First-principles data

beta-SnSe was studied in r2SCAN, where its m*_DOS,e equals 0.57 m_0, its effective electron mass mn* in the direction of lowest mass equals 0.07 m_0, its largest principal value of the conduction-band effective mass tensor equals 2.05 m_0, its energy separation to the next conduction band at the CBM equals 3.24 eV, its m*_DOS,h equals 0.24 m_0 and its smallest principal effective mass of holes equals 0.07 m_0. In experiments on SnSe (Pnma), the hole mass is 0.35 m_e (photoemission).